First-principles data

PBE+D3(BJ) run on KAlTe2 (Amm2) finished: V/N = 31.2 Å³/atom
r²SCAN run on NiAs-type magnesium telluride (P63/mmc) finished: minimum optical phonon frequency ω_min at the Γ point (imaginary modes negative) = 92.65 1/cm, orientationally averaged electronic relative permittivity ε_r,∞ = 7.584, direction-averaged n(0) = 2.754
PBE run on rhombohedral diindium trioxide finished: V/N = 13.2 Å³/atom [measured: volume 12.61 Å³/atom (diffraction)]
PBE run on IrNiSi4 (R-3m) finished: ΔE_f = -0.37 eV atom⁻¹